Calculated properties

CoTaO4 in C2/m by derived from a Pourbaix diagram (r²SCAN+U, with tabulated energies of ions and oxides) → largest driving force per Co atom to decompose in water at pH 0 from 1.23 to 1.8 V 0.97 eV